crystal	symmetry	case	method	result	measured
TlAgCdTe3	Cm	(010) surface	r2SCAN+rVV10	surface energy per unit area 0.35 J m-2	-
MoHfSb4	Cm, no. 8	-	r2SCANh	V/N 22.9 Å³ per atom	-
Lu2MgS4	Fd-3m	-	DD-r2SCANH with spin-orbit coupling	calculated energy band gap 3.52 eV	-
Ce3SbAs2	Immm, no. 71	-	r2SCAN+rVV10	E_form -1.57 eV/atom	-
BeFe8Ga7Te8O48	P1	-	HSE06	V/N 10.5 Å³ per atom	-
Be15PbGe16P32	P-4	-	HSE06	total magnetic moment per atom 0.00 Bohr magnetons per atom	-
Magnéli phase V5O9	-	element: V	PBEsol+U+V	mean Hubbard parameter U from linear-response calculations 6.58 eV; metal–ligand Hubbard ⟨V⟩ (LR) 1.30 eV; PBEsol+U+V d-orbital weight at the VBM 55 %	-
Cd2SiS4	I-4, no. 82	-	r2SCAN	modulus of rigidity (G) 20 GPa; modulus of elasticity 51 GPa	-
MoSi	P4/nmm, no. 129	dilute limit of Ge doping	r2SCAN	solution energy of Ge on the Si site 0.14 eV; solution energy of Ge on the Si site at saturation 0.22 eV; Ge_Si defect relaxation volume ΔV_rel 2.3 Å3	-
Lu3As2Se	P-3m1, no. 164	-	r2SCAN+rVV10	bulk modulus 89 GPa	-
ZrYN2	R-3m, no. 166	-	PBEsol	V/N 12.8 Å³ per atom	-
1T-PdSe2	-	-	r2SCAN	V/N 20.5 Å³ per atom	PdSe2 (Pbca): volume = 21.20 Å³/atom (diffraction)
LiKSe	P4/nmm, no. 129	spin-paired calculation	r2SCAN	E_form -1.41 eV/atom	-
α-BiBr	-	-	HSE06	calculated energy band gap 1.01 eV	band gap = 0.22 eV (infrared absorption at room temperature)
Mg2TeO5	C2/c, no. 15	-	G₀W₀@r2SCAN	calculated Eg,dir − Eg (G0W0, no excitonic effects) 0.14 eV	-
Bi4GeS7	P-3m1, no. 164	-	vdW-DF-cx	total magnetic moment per atom 0.00 Bohr magnetons per atom	-
Pd2S3	Pmmn, no. 59	-	r2SCAN	total magnetic moment per atom 0.00 Bohr magnetons per atom	-
alpha-Mg3Bi2	P-3m1	-	HSE06	calculated energy band gap 0.22 eV	Mg3Bi2 (amorphous): optical gap = 0.42 eV (film, annealed at 200 K, 40.4 at.% Bi, optical absorption)
Hf6CN2	P-31m, no. 162	dilute limit of Nb doping	r2SCAN	enthalpy of solution of Nb 0.36 eV; solution energy of Nb at the solubility limit 0.36 eV; volume change per Nb solute atom -3.6 Å3	-
Ga2Ge2O7	C2/c, no. 15	-	the Bethe-Salpeter equation (on r2SCAN's bands)	S1 exciton binding energy (BSE) 0.451 eV; energy of the first bright exciton relative to the lowest singlet exciton 147 meV; offset above S1 of the lowest singlet exciton that is not optically dark 147 meV; total oscillator strength density of the lowest-lying bright exciton 0.65 per nm³; oscillator strength f of the lowest-energy bright exciton, maximized over light polarization 2.0 per nm³	-
Bi3AgTe5	P3m1, no. 156	-	HSE06	calculated min. direct gap 0.58 eV; calculated E_gap with SO coupling 0.00 eV	-
Al3ReY2	P63/mmc, no. 194	-	r2SCAN	bulk modulus 107 GPa	-
C11b MoSi2	-	(101) surface	r2SCAN	WF 5.07 eV	MoSi2 (I4/mmm): work function = 4.73 eV
Be2Rh7Th3	R-3m, no. 166	-	r2SCAN	bulk modulus 175 GPa	-